Computed values

[LDA] Mg3CdO4 [Pmmm]: volume per atom = 10.2 Å³/atom
[PET-OMAD-S (machine-learned potential)] SiGe [Fmmm], -0.5% biaxial strain in the (001) plane: volume per atom = 22.4 Å³/atom
[PBEsol] CuIn2Sn2 [Fmm2]: volume per atom = 22.6 Å³/atom
[OFR2] Sc2ZnGa [Fm-3m]: volume per atom = 18.1 Å³/atom
[PET-OMAD-S (machine-learned potential)] Pd2CuSn4 [R-3m]: volume per atom = 20.4 Å³/atom
[PBEsol] Cs6OTe2 [P-3m1]: volume per atom = 40.7 Å³/atom
[HSE06] Sn3Ge4C [P3m1], +2% uniaxial strain along [0001]: volume per atom = 24.3 Å³/atom
[PBEsol] LaLuCu2O2Te2 [P4mm]: volume per atom = 18.6 Å³/atom
[r²SCAN] Ba3SrCa2F6 [C2/m]: volume per atom = 27.0 Å³/atom
[LDA] C3S2 [Cmce] (remark: doubtful: it relaxed to a cell whose proportions differ from the given one's by over 8%): volume per atom = 18.1 Å³/atom
[PBEsol] Lu2PdAg [P4/mmm], +1% uniaxial strain along [110]: volume per atom = 20.6 Å³/atom
[rev-vdW-DF2] WSSe [R3m], +1.5% biaxial strain in the (0001) plane: volume per atom = 19.7 Å³/atom
[PET-OMAD-S (machine-learned potential)] Cu2ZnHfSe4 [I-4]: volume per atom = 22.4 Å³/atom
[PET-OMat-S (machine-learned potential)] W2Mo4C5Si [P3m1]: volume per atom = 11.2 Å³/atom
[PBEsol] Sn3Pb2Si3 [P3m1], +0.5% biaxial strain in the (10-10) plane: volume per atom = 30.3 Å³/atom
[PBEsol] Bi2OSe2 [Cmc2_1]: volume per atom = 23.9 Å³/atom
[r²SCAN] Al7P4Sb3 [R3m]: volume per atom = 24.1 Å³/atom
[r2SCAN+D3(BJ)] skippenite (Bi2Se2Te), at 1.5 GPa: volume per atom = 29.6 Å³/atom; vs measured: Bi2Se2Te (R-3m) at ambient pressure: volume 29.43 Å³/atom (diffraction)
[vdW-DF-cx] As5P3 [P3m1], +2% uniaxial strain along [11-20]: volume per atom = 22.7 Å³/atom
[MS2] MgSO4 [I-4]: volume per atom = 17.1 Å³/atom; vs measured: MgSO4 (Pnma): volume 11.35 Å³/atom (293 K, diffraction)
[r²SCAN] Hf3MoC4 [Cmmm]: volume per atom = 11.8 Å³/atom
[PBEsol] NbCoNiAl [F-43m], -1% uniaxial strain along [111]: volume per atom = 12.8 Å³/atom
[PET-MAD-S 1.6 (machine-learned potential)] Sn2Pb3Si3 [Cmm2]: volume per atom = 31.1 Å³/atom
[r2SCANh+SOC] BaCaBeSb2 [Cmc2_1]: volume per atom = 30.1 Å³/atom